PBEsol+D3(BJ) predicts that Hg3Mg2Se3Te2 (R3m) (-3% biaxial strain in the (0001) plane) has a volume of 28.7 Å³ per atom.
GGA-PBEsol predicts that L12 Fe3Ge has a volume of 11.5 Å³ per atom. When Fe3Ge (P63/mmc) is measured, the volume is 12.21 Å³/atom (diffraction).